Within HSE, TiRhCoGa (F-43m) (remark: not the ground state) is found to have a calculated Eg of 0.00 eV.

Within HSE, ditungsten carbide (P-31m) (+1.6% uniaxial deformation along [0001]) is found to have a calculated Eg of 0.00 eV. Experiment gives unstrained W2C (hexagonal) a band gap of 0 eV (a metal, no gap).

Within MN12-SX, CuZrP2 (P4/nmm) (at a pressure of 3 GPa) is found to have a calculated Eg of 0.00 eV.

Within HSE, Ag8Sn (I4/mmm) is found to have a calculated Eg of 0.00 eV.

Within GGA-PBEsol, ZnInPO (Pmc21) (-2.25% uniaxial strain along [100]) is found to have a calculated Eg of 0.00 eV.

Within HSE, Pt (Fm-3m) is found to have a calculated Eg of 0.00 eV. Experimentally, it has a band gap of 0 eV (a metal, no gap).

Within AM05, Mg3RuPd2InPb2 (Amm2) (same cell size and shape as Mg3RuPd2InGe2) is found to have a calculated Eg of 0.00 eV.

Within LDA+U, U3ReO12 (Im-3m) (under biaxial strain of +0.75% in the (110) plane) (remark: doubtful) is found to have a calculated Eg of 0.00 eV.

Within PBEsol+DMFT, Pt2Ni (C2/m) is found to have a calculated Eg of 0.00 eV.

Within r²SCAN, CuAgGeS3 (Cm) (under biaxial strain of -2.25% in the (001) plane) (remark: doubtful: so small a gap may close between the k-points) is found to have a calculated Eg of 0.03 eV.

Ru3Ge (Fm-3m) was studied in HSE03, where its calculated Eg equals 0.00 eV.

Within HSEsol+SOC, NiAs-type aluminum arsenide (uniaxial strain ∥ [0001]: +2%, transverse dimensions constant) is found to have a calculated Eg of 0.00 eV. In experiments on unstrained AlAs (F-43m), the band gap is 2.16 eV (approximate).